{"compound": "RuAl8", "space_group": "I4/mmm, tetragonal", "method": "r2SCAN-L", "density of states within about 0.2 eV of the Fermi level [states/eV per atom]": 0.424}
{"compound": "SrCd2As2", "space_group": "P-3m1, trigonal", "method": "DFT (r2SCAN)", "lattice constant a [Å]": 4.482, "lattice constant c [Å]": 7.456, "experiment": "a = 4.46, c = 7.42 Å"}
{"compound": "Hf5Zn", "space_group": "P4/mmm", "method": "DFT (r2SCAN)", "formation energy [eV/atom]": -0.05}
{"compound": "PtSSe", "space_group": "P-3m1, trigonal", "system": "2D form, 2-layer slab", "method": "BEEF-vdW", "remark": "doubtful", "ionization energy [eV]": 6.70}
{"compound": "TaW5Mo3", "space_group": "P-1, triclinic", "system": "Ta-site Hf, 1 of 4 replaced", "method": "DFT (PBEsol)", "substitution energy [eV]": 0.27}
{"compound": "Ba6Ru2N6O", "space_group": "R-3, rhombohedral", "method": "hybrid DFT (HSE06)", "remark": "doubtful", "formation energy [eV/atom]": -0.76}
{"compound": "Mo3Cr", "space_group": "Pm-3n, cubic", "system": "neutral vacant Cr site, 32-site supercell", "method": "r2SCAN+SOC", "density of states within about 0.4 eV of the Fermi level [states/eV per atom]": 0.744}
{"compound": "TaMo2N3", "space_group": "P-31m, trigonal", "system": "neutral vacant Mo site (site 1 of 3), 36-atom supercell, referenced to the pure elements", "method": "MACE-MPA-0 (machine-learned potential)", "formation energy [eV]": 0.75}
{"compound": "Ca2MgSbBi", "space_group": "Cmc21, orthorhombic", "system": "neutral vacant Sb site, 30-atom supercell, referenced to the pure elements", "method": "TPSS", "remark": "doubtful: it includes the strain energy of another functional's geometry", "formation energy [eV]": 3.54}
{"compound": "Al2BAs3 (010) surface", "space_group": "Imm2, orthorhombic", "system": "slab thickness = 11.4 Å", "method": "hybrid DFT (HSE06)", "mean distance to the nearest neighbour [Å]": 2.223, "distance between the film's outermost nuclei [Å]": 9.595, "shortest distance between two atoms [Å]": 2.101}
{"compound": "AgCu2I4", "space_group": "P-42m", "method": "r2SCAN+D3(BJ)-ATM", "density of states within about 0.4 eV of the Fermi level [states/eV per atom]": 0.751}
{"compound": "In3Al2N4As", "space_group": "Cm", "system": "B substituting for Al (next to 1 N), 1 in 6", "method": "DFT (PBEsol)", "density of states within about 0.4 eV of the Fermi level [states/eV per atom]": 0.057}
{"compound": "NbTe5", "space_group": "Cmcm, orthorhombic", "system": "Nb-site Hf, 1 of 6 replaced", "method": "rVV10", "density of states within about 0.4 eV of the Fermi level [states/eV per atom]": 0.474}
{"compound": "BaRh2GaAs (100) surface", "space_group": "I4mm, tetragonal", "system": "slab thickness = 6.3 Å", "method": "hybrid DFT (HSE06)", "work function [eV]": 3.73}
{"compound": "Pd2AsTe", "system": "(11-20) film, about 8 Å thick, with S for the outermost Te", "method": "DFT (LDA)", "remark": "doubtful", "density of states within about 0.2 eV of the Fermi level [states/eV per atom]": 0.467}
{"compound": "ZrCu3", "space_group": "P63/mmc, hexagonal", "method": "HISS", "calculated band gap [eV]": 0.00}